Simulation summary

formula, symmetry, experiment, functional, volume [Å^3/atom]
Li2ZrMoO6, "R3, rhombohedral", -, PBEsol, 10.7
HgTe, F-43m, volume 33.85 Å³/atom (diffraction), r2SCAN, 35.6
ordered Zr0.75Ti0.25O2, "I-42m, tetragonal", -, r2SCAN, 11.1
ordered NiSi0.75Ge0.25, "Pm, monoclinic", -, PET-OMat-S (machine-learned potential), 12.5
Y2Hf2O7, C2/m, -, MACE-MPA-0 (machine-learned potential), 16.6
bcc barium metal, -, "volume 63.44 Å³/atom (300 K, diffraction)", r2SCAN, 65.1
SiGe3, R3m, -, PBE, 23.0
Zr2CN, "C2/m, monoclinic", -, PET-OMat-S (machine-learned potential), 12.6
Fe3NiB2, "Fmm2, orthorhombic", -, PBEsol, 8.7
A15 Ta3Sn, -, volume 18.36 Å³/atom (diffraction), PBE, 18.9
Ag3Cd, "P63/mmc, hexagonal", -, SevenNet-0 (machine-learned potential), 18.7
HfNb2CN2, "C2/m, monoclinic", -, r2SCAN, 11.3